Simulation summary

We ran DFT-PBEsol on a neutral Ge-on-Si antisite (site 1 of 7) in GeSi7 (C2/m) (32-atom cell, Ge-rich) and found that its formation energy is 0.1 eV. When L10 PdPt (P4/mmm) is calculated with PET-OMAD-S (machine-learned potential), the cell volume per atom is 15 Å³/atom. When HfZrTi2O8 (Cm) is calculated with DFT-r2SCAN (remark: doubtful: it includes the strain energy of another functional's geometry), the ΔE_mix vs. C2/m ZrTiO4 and C2/m HfTiO4 is -0.126 meV atom⁻¹. When LiBaBi (P-6m2) is calculated with DFT-PBE (remark: doubtful: it includes the strain energy of another functional's geometry), the E_form is -0.8 eV per atom. When an O(i)^× center in Fe3N (P6_322) (24-atom cell) is calculated with DFT-PBE, the maximum displacement of a host atom from its unrelaxed position is 0.221 Å. We ran EAM (force field) on a (100)-oriented surface of CoCuAl2 (Pmn2_1) (6.2 Å film) and found that its surface energy σ is 1.3 J/m^2. When a V(O)^× center (site 3 of 6) in InGa3O6 (Cm) (30-atom cell) is calculated with PBE+D4, the calculated widest DOS gap near the Fermi level E_F is 1.565 eV and the calculated energy of the lowest unoccupied state relative to the highest occupied state is 1.565 eV. Experimentally, In0.5Ga1.5O3 (alloy, monoclinic beta-Ga2O3 type (dominant), C2/m) has a band gap of 4.55 eV (film). When Ta substituting for Mo in CaMoO4 (I41/a) (25% Ta) is calculated with DFT-r2SCAN, the total spin magnetic moment of the cell is 1 μ_B and the maximum atom-resolved spin moment is 0.131 μ_B. We ran DFT-PBEsol on Y2TaNbO8 (P1) and found that its harmonic mean of the directional hole effective masses is 1.832 m0 and its ΔE_mix vs. P21 YNbO4 and P21 YTaO4 is 0.374 meV atom⁻¹. When TiSn3Se8 (P2/m) is calculated with r²SCAN+rVV10, the density of states within about 0.4 eV of the Fermi energy is 0.256 states/eV per atom. We ran DFT-r2SCAN on a (100)-oriented surface of NiZnAl4 (I422) (15.1 Å film) and found that its density of states within about 0.2 eV of the Fermi energy is 0.341 states/eV per atom. We ran PET-MAD-S 1.6 (machine-learned potential) on a sheet of ZrSnTe4 (P2/m) (1 layer) (remark: doubtful: it includes the strain energy of another functional's geometry) and found that its E_form is -0.6 eV per atom. We ran DFT-PBEsol on the (11-20) surface of HfVN2 (P-6m2) (4.5 Å film) and found that its density of states within about 0.2 eV of the Fermi energy is 0.781 states/eV per atom. When Ge2Bi2Te5 (Cm) is calculated with DFT-PBEsol, the cell volume per atom is 31 Å³/atom. We ran DFT-PBEsol on a (001)-oriented surface of Ti2Pd3 (Cmcm) (6.8 Å film) and found that its density of states within about 0.2 eV of the Fermi energy is 0.972 states/eV per atom. We ran r²SCAN+D3(BJ) on W2Mo2Se3Te5 (Pm) and found that its cell length a is 6.138 Å, its lattice parameter b is 3.416 Å and its c lattice constant is 13.76 Å. When Zr2CN (P4/nmm) is calculated with DFT (LDA) (remark: doubtful: it includes the strain energy of another functional's geometry), the E_form is -1.6 eV per atom. We ran DFT-PBE on a (111)-oriented film of Co (about 14 Å thick, with Rh for the outermost Co) and found that its E_vac − E_F is 5.2 eV. We ran vdW-DF2 on an ultrathin sheet of Td-WTe2 (2 layers) and found that its density of states within about 0.2 eV of the Fermi energy is 0.190 states/eV per atom. When a V(Se)^× center in ZrSnS3Se (P3m1) (24-atom cell) is calculated with B3LYP (remark: doubtful: the moment doesn't fit the electron count, so bands are partly filled on this k-mesh), the calculated widest DOS gap near the Fermi level E_F is 0.728 eV, the calculated energy of the lowest unoccupied state relative to the highest occupied state is 0.000 eV, the total spin magnetic moment of the cell is 1.5 μ_B and the maximum atom-resolved spin moment is 0.187 μ_B. When Ga2S3 (R-3c) is calculated with DFT (LDA), the bulk modulus is 102 GPa. As measured, Ga2S3 (Cc) has a bulk modulus of 49 GPa (powder, high-pressure X-ray diffraction data of Lai et al.). We ran DFT-PBE on a Ge(P) center in Al2PAs (P-4m2) (1 in 8) (remark: doubtful: it includes the strain energy of another functional's geometry) and found that its substitution energy is 2.2 eV. When Zn2Ti3O8 (R-3m) is calculated with RPBE, the calculated direct gap E_g,dir is 2.246 eV. We ran SevenNet-l3i5 (machine-learned potential) on Sn3Si2Ge11 (Pm) and found that its cell volume per atom is 25 Å³/atom. When Y7ScIn4N12 (I4/mmm) is calculated with DFT-r2SCAN, the harmonic mean of the directional hole effective masses is 0.358 m0 and the ΔE_mix vs. P4/mmm Sc2InN3 and P4/mmm Y2InN3 is 16.19 meV atom⁻¹. We ran DFT-PBEsol on a (110)-oriented surface of Ti5Te2Se2 (C2/m) (10.0 Å film) and found that its avg. NN distance r_NN is 2.551 Å, its film thickness (nucleus to nucleus) is 8.385 Å and its minimum interatomic distance is 2.413 Å. We ran MACE-MPA-0 (machine-learned potential) on a Nb(Sn) center in anatase-type SnO2 (1 in 10) and found that its substitution energy is -2.7 eV. We ran DFT-PBEsol on the (010) surface of FeCoNi (Imm2) (3.5 Å film) and found that its surface energy σ is 2.8 J/m^2. When a (10-10)-oriented surface of NiZnSn2 (P-3m1) (10.8 Å film) is calculated with DFT-PBE, the density of states within about 0.2 eV of the Fermi energy is 0.444 states/eV per atom. When an ultrathin sheet of 4H-PbI2 (P6_3mc) (3 layers) is calculated with PBE0@PBE, the calculated bandgap energy is 3.8 eV. Experiment gives PbI2 (P63mc) an optical gap of 2.58 eV (nanostructure, 3 layers, 3 nm, 4 K, exciton photoluminescence peak wavelength). We ran DFT-r2SCAN on In3AsSb2 (P-3m1) and found that its density of states within about 0.2 eV of the Fermi energy is 0.516 states/eV per atom. We ran MACE-MPA-0+D3(BJ) (machine-learned potential) on a V(O)^× center (next to 3 Hf) in Hf2ZrSnO8 (Pmmm) (24-atom cell, from the pure elements) and found that its formation energy is 6.1 eV.